1. Sc2GeHfO7 in Cm: AM05 enthalpy of formation -2.96 eV atom⁻¹
2. Mn6Hg2CN in P4/mmm: PBE enthalpy of formation 0.00 eV atom⁻¹
3. ordered K0.5Li0.5Ta0.5Nb0.5O3 in R3: PBE enthalpy of formation -2.60 eV atom⁻¹
4. GeHf2O8Zr in Cm: PBEsol enthalpy of formation -3.06 eV atom⁻¹
5. CPb3Si2 in I-4m2: PBE enthalpy of formation 0.91 eV atom⁻¹
6. Al7P4As2Sb in Cm: SevenNet-l3i5 (machine-learned potential) enthalpy of formation -0.51 eV atom⁻¹
7. Ba2GaO6P in Pmm2: WC (remark: doubtful: it includes the strain energy of another functional's geometry) enthalpy of formation -2.44 eV atom⁻¹
8. Cr2F9PbTl in C2/c: PBE+U enthalpy of formation -2.81 eV atom⁻¹
9. Al5Cu2IrRu in Pmm2: PET-OMat-S (machine-learned potential) enthalpy of formation -0.06 eV atom⁻¹
10. SnTe4V, nanosheet: PET-OMat-S (machine-learned potential) enthalpy of formation -0.20 eV atom⁻¹
11. B3Ga2P6Sc in P3m1: PET-OMAD-S (machine-learned potential) enthalpy of formation -0.23 eV atom⁻¹
12. C4Ir7Ni3Pr4 in R-3m: PBE enthalpy of formation -0.15 eV atom⁻¹
13. CdLi2SiTe4 in I-4: MACE-MPA-0 (machine-learned potential) enthalpy of formation -0.55 eV atom⁻¹
14. AuNi3 in Pmmm: PBEsol enthalpy of formation 0.09 eV atom⁻¹
15. SnSi3Ge4 in P3m1: PBEsol (remark: doubtful: it includes the strain energy of another functional's geometry) enthalpy of formation 0.09 eV atom⁻¹
16. InLiMn2Te4 in I-42m: MACE-MPA-0 (machine-learned potential) enthalpy of formation -0.42 eV atom⁻¹
17. FeAs2CrP6 in C2/c: PBE enthalpy of formation -0.20 eV atom⁻¹
18. AlRu in R-3m: MS2 enthalpy of formation -0.34 eV atom⁻¹; vs measured: AlRu (Pm-3m): formation enthalpy = -120 kJ/mol
19. L10 FeNi: PBE enthalpy of formation -0.06 eV atom⁻¹
20. Zn5S3Te2 in R3m: PET-OMat-S (machine-learned potential) enthalpy of formation -0.61 eV atom⁻¹
21. NiPd2PtSi4 in P4mm: r2SCAN (remark: doubtful: it includes the strain energy of another functional's geometry) enthalpy of formation -0.46 eV atom⁻¹
22. C5Ge3Si7Zr in Pm: LDA enthalpy of formation 0.07 eV atom⁻¹
23. Au5Zn in R32: LDA (remark: doubtful: it includes the strain energy of another functional's geometry) enthalpy of formation -0.08 eV atom⁻¹
24. SnPb4SeTe4 in R3m: LAK (remark: doubtful: it includes the strain energy of another functional's geometry) enthalpy of formation -0.43 eV atom⁻¹
25. Co2IrPtSi4 in Pm: MACE-MPA-0 (machine-learned potential) enthalpy of formation -0.62 eV atom⁻¹
26. Cd2STe in P4/mmm: SevenNet-l3i5 (machine-learned potential) enthalpy of formation -0.33 eV atom⁻¹
27. GaO8P2Sc in P-4: MACE-MPA-0 (machine-learned potential) enthalpy of formation -2.65 eV atom⁻¹
28. Al2O6PbSr in I-42m: MS2 (remark: doubtful: it includes the strain energy of another functional's geometry) enthalpy of formation -2.36 eV atom⁻¹
29. BGaSb2 in P3m1: PBE enthalpy of formation 0.30 eV atom⁻¹
30. BaSrHf2O6 in Fm-3m: WC enthalpy of formation -3.58 eV atom⁻¹
31. Cs2HgS in Fm-3m: PBEsol enthalpy of formation -0.71 eV atom⁻¹
32. rock salt BrRb in Fm-3m: PET-OMAD-S (machine-learned potential) enthalpy of formation -1.84 eV atom⁻¹; vs measured: formation enthalpy = -389.2 kJ/mol (298 K, thermochemical table)